r2SCAN run on Ti2Cu2Be15 (R-3m) finished: density = 3.41 g/cm³, energy above competing phases = 9 meV/atom, cohesive energy = 4.11 eV/atom, states at Fermi level = 0.25 per eV per atom
r2SCAN run on NdCoSi3 (I4mm, #107) finished: volume = 16.2 Å³/atom
r2SCAN+U+rVV10 run on Na3VO4 (Pmn21, #31), no spin finished: volume = 14.5 Å³/atom
CCSD(T) on pairs of molecules (with Hartree-Fock, MP2 and D4 for the rest) run on Se (R-3, #148) finished: lattice energy by CCSD(T) = 137.2 kJ/mol
r2SCAN run on V8Co (R-3, #148) finished: shear modulus = 44 GPa, Young's modulus = 122 GPa
r2SCAN run on Ag2SiS3 (100) surface (P21/c, #14) (remark: perhaps lowered by a distortion) finished: surface energy = 0.30 J/m2
HSE06 run on Sb6O13 (Cm, #8) finished: theoretical band gap = 2.92 eV
PBEsol+DMFT at 600 K with a fixed double counting, paramagnetic run on Ti4C3N (R-3m, #166) finished: paramagnet's gap by DMFT = 0.0 eV, mass enhancement by DMFT = 1.09, electronic heat capacity coefficient γ by DMFT, per formula unit = 3.7 mJ/(mol K²), instantaneous local moment by DMFT = 1.499 μB, lasting local moment by DMFT = 0.00 μB
r2SCAN run on AlI3 (C2/m, #12) finished: density = 3.66 g/cm³, energy above competing phases = -198 meV/atom, cohesive energy = 2.61 eV/atom; vs measured: AlI3 (P21/c): density = 3.98 g/cm³ (288 to 298 K), cohesive energy = 2.46 eV per atom (heats of formation)
r2SCAN run on AuBe5-type ZrNi5 (110) surface (F-43m, #216) finished: surface energy = 2.38 J/m2
r2SCAN run on La2SnTe (C2/c, #15) finished: net moment = 0.00 μB/atom
r2SCANh run on ordered PbZr0.4Ti0.6O3 (Pmm2, #25) finished: volume = 13.6 Å³/atom
r2SCAN run on Pd2PtCu (100) surface (Cmmm, #65) finished: work function = 4.86 eV
a test of r2SCAN+U's magnetic order (no splitting calculated) run on alpha-Cu(IO3)2 (remark: not an altermagnet) finished: mean altermagnetic splitting in HSE06 = 0.000 eV
r2SCAN+U run on LiVF3 (R3c, #161) finished: theoretical band gap = 2.69 eV
r2SCAN run on MgCr3VS8 (R3m, #160) finished: largest atomic moment = 2.68 μB, magnetisation = 0.43 T, lead of parallel spins over the best other order = 14 meV per magnetic atom
r2SCAN run on B2 TiOs (210) surface (Pm-3m, #221) finished: work function = 4.08 eV
HSE06 run on Ag2BeSiTe4 (I-4, #82) finished: theoretical band gap = 1.70 eV
r2SCAN run on CaY2O2 (I4/mmm, #139) finished: bulk modulus = 43 GPa
r2SCAN+rVV10 run on Li2SrSiSe4 (I-42m, #121) finished: shear modulus = 23 GPa, Young's modulus = 57 GPa
r2SCAN run on Ti5MoN6 (P63/mmc) finished: net moment = 0.00 μB/atom
r2SCAN run on ordered AgGaTe0.5S1.5 (C2, #5) finished: energy of formation = -0.53 eV/atom
r2SCAN run on Na2ZnSi2O6 (Fdd2, #43) finished: volume = 12.8 Å³/atom; vs measured: volume = 12.87 Å³/atom (diffraction)
r2SCAN+rVV10 run on Rb2LiVS4 (Fddd, #70) finished: theoretical band gap = 1.80 eV
r2SCAN run on Mg2RhCu3 (R-3m) finished: shear modulus = 48 GPa, Young's modulus = 127 GPa
r2SCAN run on LuNi2Ge3 (I4/mmm, #139) finished: theoretical band gap = 0.00 eV
r2SCAN run on CrRh5 (Cmmm, #65) finished: volume = 13.6 Å³/atom
r2SCAN run on SrTi(BO3)2 (R-3) finished: shear modulus = 54 GPa, Young's modulus = 141 GPa
r2SCAN run on NiAl3 (Pnma), (201) surface, no spin finished: work function = 4.44 eV
r2SCAN+rVV10 run on AgCd2AlS4 (Pmn21, #31) finished: bulk modulus = 67 GPa
r2SCAN run on U2V2O11 (P21/c, #14) finished: density = 5.18 g/cm³, energy above competing phases = 12 meV/atom, cohesive energy = 6.33 eV/atom; vs measured: U2V2O11 (monoclinic): density = 5.6 g/cm³ (experimental density)
HSE06 run on YInO3 (P63/mmc, #194) finished: theoretical band gap = 3.62 eV; vs measured: YInO3 (P63cm): band gap = 3.8 eV (powder, diffuse reflectance edge)